Simulation summary

hcp Zn [P6_3/mmc]; RPBE (remark: doubtful); electronic density of states near the Fermi level (within about 0.2 eV) 0.184 states/eV per atom; average Fermi velocity 14.84 10⁵ m/s
MnFePd3Ni3 [Pmm2], uniaxial [001] strain of +0.8%; PET-OMat-S (machine-learned potential); total energy per atom referenced to zero strain 0.329 meV atom⁻¹; longitudinal stress in uniaxial tension (+) or compression (−) 0.993 GPa
HgZn3S2Se2 [Cm], uniaxial [100] strain of +0.75%; r²SCAN; cell volume per atom 22.7 Å³/atom
Ag2BiAsO6 [R3]; MACE-MPA-0 (machine-learned potential) (remark: doubtful: it relaxed to a cell whose proportions differ from the given one's by over 8%); cell volume per atom 14.1 Å³/atom
MgHfTi2 [Pmm2], at 8 GPa; GGA-PBEsol; electronic density of states near the Fermi level (within about 0.2 eV) 1.238 states/eV per atom
CoFePd3Ni3 [P-4m2]; GGA-PBEsol; cell volume per atom 12.2 Å³/atom
hawleyite (CdS); GGA-PBE; energy relative to wurtzite 1.21 meV atom⁻¹
MgO [Fm-3m]; GGA-PBE; cell volume per atom 9.6 Å³/atom; vs experimental value: volume = 9.34 Å³/atom (diffraction)
HfSnS2Se2 [P2/m], biaxially strained by +3% in the (100) plane, cell otherwise fixed; PBE+D3(BJ) (remark: without LO-TO splitting); highest phonon wavenumber at q = 0 (without LO–TO splitting) 281 cm^-1
NiAg [P4/mmm]; LDA; magnetic moment 0.11 Bohr magnetons per atom
In2ScAlO6 [P-6m2]; r²SCAN; elastic tensor component C33 293.3 GPa; elastic tensor component C44 88.02 GPa; Poisson's ratio ν_H in the Hill approximation 0.321; isotropic aggregate V_P 7.188 km s⁻¹; isotropic aggregate V_S 3.691 km s⁻¹; Debye temperature from elastic constants 539.6 K
NaScSn2O6 [I-42m]; SevenNet-l3i5 (machine-learned potential) (remark: without LO-TO splitting); highest phonon wavenumber at q = 0 (without LO–TO splitting) 752 cm^-1
Sr3Hf2RuO9 [P4/mmm], keeping the Sr3Ti2RuO9 lattice; LDA; magnetic moment 0.00 Bohr magnetons per atom
NiO, 2D sheet, +2% in-plane biaxial strain; HSE (remark: doubtful: the run may have ended in a false, metastable or unconverged electronic or spin state); magnetic moment 0.72 Bohr magnetons per atom
Ti2Ru3RhAl2 [P4/mmm], -2% biaxial strain in the (001) plane; r²SCAN; electronic density of states near the Fermi level (within about 0.2 eV) 0.286 states/eV per atom; average in-plane normal stress (+ tensile, − compressive) -9.698 GPa
Ge9SnSi2 [Cm], +1.5% uniaxial strain along [010]; r²SCAN; total energy per atom referenced to zero strain 1.995 meV atom⁻¹; longitudinal stress in uniaxial tension (+) or compression (−) 1.946 GPa